First-principles data

Formula & Space group & Case & Functional & Remark & Result & experimental value \\
\hline
CaCoC & P21/c & - & DFT-r2SCAN & - & density 4.29 g/cm³; energy above competing phases 34 meV/atom; cohesive energy 4.93 eV/atom; states at Fermi level 0.14 per eV per atom & - \\
orthorhombic Ru$_2$Fe & Cmcm, No. 63 & - & DFT-r2SCAN & - & magnetic moment 0.00 μB/atom & - \\
monoclinic Ru$_2$OBr$_2$Cl$_4$ & C2/m, No. 12 & - & r²SCAN+rVV10 & - & formation energy -0.75 eV/atom & - \\
orthorhombic GaNiCoAs(001) & Pmn2$_1$, No. 31 & - & DFT-r2SCAN & - & surface energy 1.64 J/m2 & - \\
triclinic Mo$_5$CrTe$_8$ & P1, No. 1 & - & r²SCAN+rVV10 & - & density 7.17 g/cm³; energy above competing phases 56 meV/atom; cohesive energy 4.10 eV/atom; states at Fermi level 0.26 per eV per atom & - \\
orthorhombic HfNiS$_3$ & Cmcm, No. 63 & - & r²SCAN+rVV10 & - & formation energy -1.06 eV/atom & - \\
tetragonal Be$_9$Mg$_2$Si$_2$ & I4/mcm, No. 140 & - & DFT-r2SCAN & - & volume 10.7 Å³/atom & - \\
orthorhombic BeOsSi(013) & Pnma, No. 62 & - & DFT-r2SCAN & - & surface energy 2.61 J/m2 & - \\
YNi2 & Fd-3m & compare: elements & RPBE & - & volume in RPBE 15.96 Å³ per atom; formation energy in RPBE -0.410 eV per atom & volume = 15.43 Å³/atom (diffraction) \\
CaCo2AlSi2 & Cmcm & - & DFT-r2SCAN & - & volume 14.8 Å³/atom & - \\
orthorhombic PbFe$_5$Y$_{12}$(110) & Immm, No. 71 & - & DFT (LDA) & - & work function 3.23 eV & - \\
hexagonal Zn$_3$Ba$_3$N$_4$ & P$\bar{6}$2m, No. 189 & - & DFT-r2SCAN & - & density 4.85 g/cm³; energy above competing phases 315 meV/atom; cohesive energy 3.20 eV/atom & - \\
rhombohedral tetraphosphorus decasulfide & R3, No. 146 & - & r²SCAN+rVV10 & - & bulk modulus 6 GPa & - \\
triclinic TaGa$_2$Se$_5$ & P1, No. 1 & - & r²SCAN+rVV10 & the magnetic order is undecided & largest atomic moment 0.29 μB; magnetisation 0.00 T; size of the spin polarisation at Fermi level 0.00 %; lead of parallel spins over the best other order -2 meV per magnetic atom & - \\
Ti2SeS2 & C2/c & - & HSE06+D3 & - & volume 18.4 Å³/atom & - \\
triclinic Mo$_{16}$GdO$_{44}$ & P1, No. 1 & - & r²SCAN+U & - & largest atomic moment 6.88 μB; magnetisation 0.10 T & - \\
cubic Ni$_3$ScH & Pm$\bar{3}$m, No. 221 & - & DFT-r2SCAN & - & density 7.20 g/cm³; energy above competing phases 49 meV/atom; cohesive energy 4.41 eV/atom & - \\
rhombohedral Bi$_2$Au$_3$Cs$_3$ & R$\bar{3}$m, No. 166 & temperature: 300, doping: 20 & a constant relaxation time in r²SCAN with spin-orbit coupling & - & Seebeck coefficient with 10²⁰ electrons per cm³ at 300 K from the bands alone -115 μV/K; Seebeck coefficient with 10²⁰ holes per cm³ at 300 K from the bands alone 218 μV/K & - \\
tetragonal Mn$_4$N$_3$(001) & I4/mmm, No. 139 & - & DFT-r2SCAN & - & surface energy 1.12 J/m2 & - \\
BaF2HMnO2PY2(11-20) slab & #160 & - & DFT-r2SCAN & - & ionization potential 3.37 eV & - \\
orthorhombic magnesium orthovanadate & Cmce, No. 64 & - & DFT-r2SCAN & - & formation energy -2.84 eV/atom & - \\
MgCoS2 & R3m & - & DFT-r2SCAN & - & density 2.99 g/cm³; cohesive energy 4.10 eV/atom & - \\
orthorhombic CoRbO$_2$ & Pna2$_1$, No. 33 & - & DFT-r2SCAN & - & calculated band gap 0.58 eV & - \\
hexagonal V$_3$Mg$_2$S$_5$ & P$\bar{6}$m2, No. 187 & - & DFT-r2SCAN & - & bulk modulus 92 GPa & - \\
orthorhombic FeMnBeO$_4$ & Pnma, No. 62 & - & r²SCAN+U & - & calculated least direct gap 1.25 eV & - \\
tetragonal MoAu$_4$O$_4$ & I4/mmm, No. 139 & - & DFT-r2SCAN & - & density 9.91 g/cm³; energy above competing phases 269 meV/atom; cohesive energy 4.09 eV/atom; states at Fermi level 0.22 per eV per atom & - \\
monoclinic Fe$_2$AcGe$_2$ & C2/m, No. 12 & - & DFT-r2SCAN & - & density 8.15 g/cm³; energy above competing phases 170 meV/atom; cohesive energy 4.39 eV/atom; states at Fermi level 0.55 per eV per atom & - \\
monoclinic MoSn$_3$O$_6$ & P2$_1$/c, No. 14 & - & r²SCAN+rVV10 & - & volume 14.6 Å³/atom & - \\
tetragonal ZrAlMnO$_5$ & P4mm, No. 99 & - & r²SCAN+U & - & density 4.10 g/cm³; energy above competing phases 324 meV/atom; states at Fermi level 0.21 per eV per atom & - \\
tetragonal W$_2$Zr$_3$N$_3$ & P4/nmm, No. 129 & - & DFT-r2SCAN & - & volume 13.1 Å³/atom & - \\
rhombohedral ThPdBa$_2$O$_6$ & R$\bar{3}$, No. 148 & - & DFT-r2SCAN & - & volume 15.4 Å³/atom & - \\
(NO2)(PO3) & P63/m & - & r²SCAN+rVV10 & - & volume 13.3 Å³/atom & - \\